DFT results

Crystal, Space group, System, Method, Remark, Result, measured
tetragonal zirconium nickel silicide (ZrNi2Si2), I4/mmm, -, r2SCAN-L, -, N(E) within ~0.4 eV of EF 0.607 states/eV per atom, -
orthorhombic FeCo5Al6 intermetallic, Cmmm, "(010) surface, 12.0 Å film", r2SCAN-L, -, WF 4.78 eV, -
wolframite-type GaTaO4, -, "carbon-for-oxygen substitution (next to 2 Ga and 1 Ta), 12.5% C", HSE06 hybrid DFT, -, calculated widest gap in the density of states around EF 2.913 eV; calculated energy separation between the highest filled and lowest empty states 2.913 eV, "undoped GaTaO4 (P2/c): band gap 4.61 eV (powder, diffuse reflectance)"
AlGeTe3, P-31m, -, r2SCAN+D3(BJ), -, hole effective mass (harmonic mean over directions) 0.322 m₀, -
cubic CoGaSn intermetallic, F-43m, "silicon-for-gallium substitution, 1 in 8", DFT (PBEsol), -, N(E) within ~0.4 eV of EF 0.677 states/eV per atom, -
RbSc5Te2Se6, Cm, -, r2SCAN meta-GGA, -, enthalpy of formation -1.83 eV/atom, -
monoclinic lanthanum gold germanide (LaAu3Ge), Cm, "(010) surface, 13.0 Å film", HSE06 hybrid DFT, -, calculated Eg 0.00 eV, -
rhombohedral cesium potassium mercury arsenide (Cs2K2HgAs2), R-3m, "neutral arsenic vacancy, 28-atom cell, from the pure elements", SevenNet-l3i5 (machine-learned potential), -, formation energy 1.05 eV, -
tetragonal Cs2RhF4Cl2, I4/mmm, "(100) surface, 6.9 Å film", r2SCAN+D3(BJ)-ATM, -, magnetic moment 0.11 μB/atom, -
tetragonal Sn2Ge5Si5, P-4m2, "antimony-for-tin substitution, 1 in 4", PET-OMat-S (machine-learned potential), -, substitution energy 0.47 eV, -
cubic scandium copper sulfide (Sc5CuS8), F-43m, "neutral scandium vacancy (6-fold site), 28-atom cell, from the pure elements", SevenNet-0 (machine-learned potential), -, formation energy 7.07 eV, -
V6RhPd, Pm-3, "neutral Rh vacancy, 32-atom cell, from the pure elements", DFT-LDA, doubtful: it includes the strain energy of another functional's geometry, formation energy 4.99 eV, -
HfTa2VC3, R3m, "neutral Ta vacancy (site 1 of 2), 28-atom cell", DFT (PBEsol), -, N(E) within ~0.4 eV of EF 0.519 states/eV per atom, -
NbV3O10, Pm, -, PET-OMAD-S+D3(BJ) (machine-learned potential), -, cell volume per atom 11.2 Å³/atom, -
orthorhombic potassium mercury aluminum sulfide (KHg2AlS4), I222, "(010) surface, 11.2 Å film", HSEsol+SOC, -, calculated Eg 2.94 eV, -
tetragonal TaW6 intermetallic, I4/mmm, "(100) surface, 4.8 Å film", r2SCAN meta-GGA, -, N(E) within ~0.2 eV of EF 1.021 states/eV per atom, -
CaLaCuSSe2, Cmcm, -, DFT (PBEsol), -, calculated widest gap in the density of states around EF 1.067 eV; calculated energy separation between the highest filled and lowest empty states 1.067 eV, -
rhombohedral titanium indium nitride (Ti2InN), R-3m, "aluminum-for-indium substitution, 1 in 7", r2SCAN meta-GGA, -, substitution energy -0.14 eV, -
monoclinic Ca3Pt2Ga4 intermetallic, C2/m, -, r2SCAN meta-GGA, -, N(E) within ~0.4 eV of EF 0.464 states/eV per atom, -
Sn2Ge5C, Pm, -, N12, -, N(E) within ~0.4 eV of EF 0.183 states/eV per atom, -
tetragonal Hf2FeIn intermetallic, P4/mmm, "cobalt-for-iron substitution, 25% Co", r2SCAN meta-GGA, doubtful, total magnetic moment per cell 2.621 Bohr magnetons, -
tetragonal BaPtIn3 intermetallic, P4/nmm, "(100) surface, 9.6 Å film", r2SCAN+SOC, -, N(E) within ~0.2 eV of EF 0.562 states/eV per atom, -
Fe5B2Si, I4/mcm, "Co substituting for Fe (3-fold site), 1 in 20", PET-OMat-S (machine-learned potential), -, substitution energy 0.07 eV, -
tetragonal chromium silicide (CrSi), P4/nmm, "(101) surface, 10.3 Å film", DFT-LDA, -, calculated Eg 0.00 eV, "bulk CrSi (P213): band gap 0 eV (metallic, no gap)"
tetragonal MnCo3Al4 intermetallic, P4/mmm, -, PBEsol+SOC, -, magnetic moment 0.22 μB/atom, -
SrCaBi2O6, R3, -, MVS, -, calculated Eg 1.10 eV, -
rhombohedral InAl4AsSb4, R3m, "(11-20) surface, 8.7 Å film", HISS, -, valence band maximum below the vacuum level 5.52 eV, -
rhombohedral hafnium titanium carbide (HfTi4C5), R-3m, "zirconium-for-hafnium substitution, 1 in 4", r2SCAN+SOC, -, substitution energy 0.30 eV, -
calcium iron nickel arsenide (CaFeNiAs2), -, "(100)-cut slab, about 8 Å thick, with P for the outermost As", DFT (PBEsol), -, N(E) within ~0.2 eV of EF 0.720 states/eV per atom; near-EF spin polarization -10.72 %; maximum spin magnetic moment on a single atom 1.503 Bohr magnetons, -
W2B, I4/mcm, "Ge substituting for W, 1 in 16", r2SCAN meta-GGA, -, substitution energy 2.24 eV, -
NbW2Mo4, I4mm, "(100) surface, 7.9 Å film", DFT (PBEsol), -, WF 4.10 eV, -
MoTaS4, P-6m2, -, r2SCAN-L, -, N(E) within ~0.4 eV of EF 0.350 states/eV per atom, -